Computed values

[HSE] Br6 Cu2 Hf1 (R-3): calculated E_gap = 2.90 eV
[HSE] Cu1 Ga1 S4 Zn2 (Pmn2_1): calculated E_gap = 2.73 eV
[HSE] Be3 N3 Sb1 (P-3): calculated E_gap = 2.28 eV
[GGA-PBE] ordered Cs0.75Li0.25Au (I-43m): calculated E_gap = 2.27 eV
[HSE] Hg3 K2 Te4 (Ibam): calculated E_gap = 1.88 eV
[r²SCAN] PaMg2 (R-3m): calculated E_gap = 0.00 eV
[r²SCAN] B1 Be2 Ga1 S5 (P1): calculated E_gap = 3.08 eV
[HSE] elpasolite Rb2NaAlF6 (Fm-3m): calculated E_gap = 9.63 eV
[HSE] Al1 Cs1 Ge1 Si4 (P4_2/mmc): calculated E_gap = 0.00 eV
[HSE] Ac4Te5Se (P21/m): calculated E_gap = 1.01 eV
[r²SCAN+D4] (C2H6O)(Cl2) (Cm): calculated E_gap = 2.98 eV
[r²SCAN+rVV10] K8 Nb8 O39 V6 (P-3m1): calculated E_gap = 2.11 eV
[r²SCAN+U] lanthanum orthoferrite (I4/mcm): calculated E_gap = 2.82 eV
[HSE] Ba3 P14 (P-1): calculated E_gap = 2.09 eV
[r²SCAN] NaCuFe2S4 (P21/m): calculated E_gap = 0.78 eV
[DD-RSH-CAM with spin-orbit coupling] GeSeS (Pm): calculated E_gap = 1.73 eV
[HSE] C2 S1 Sr2 (P4/nmm): calculated E_gap = 2.88 eV
[HSE] F6 Pt1 Th1 (I4_1/a): calculated E_gap = 4.21 eV
[HSE] AuGaTe2 (Ibam): calculated E_gap = 0.34 eV
[HSE] Ag1 F4 Li1 (I4/mcm): calculated E_gap = 3.09 eV
[HSE] La1 Li1 S4 Si1 (Ama2): calculated E_gap = 3.56 eV; vs experiment: band gap = 3.71 eV
[r²SCAN] Pt5Cu4As (P-1): calculated E_gap = 0.00 eV
[GW (G0W0 from r²SCAN)] m-lithium metazirconate: calculated E_gap = 6.31 eV; vs experiment: smallest direct gap = 5.5 eV (powder, UV-vis diffuse reflectance)
[HSE06+D3] lead fluoroiodide (P4/nmm): calculated E_gap = 2.48 eV
[HSE] S2 Sr3 Te1 (P-3m1): calculated E_gap = 2.17 eV
[HSE] NaLiCO3 (P-62m): calculated E_gap = 6.32 eV
[HSE] Na3Ra2BaP3 (P63/mcm): calculated E_gap = 1.41 eV
[r²SCAN] LuMgPt (P-62m): calculated E_gap = 0.00 eV
[HSE] LuMg2TaO6 (R3): calculated E_gap = 6.27 eV
[HSE] Ce1 O5 Y2 (Cm): calculated E_gap = 3.34 eV
[HSE] Ca6Sn2Ge (P-62m): calculated E_gap = 0.19 eV
[GGA-PBE] cesium hexafluoroantimonate (R3m): calculated E_gap = 5.43 eV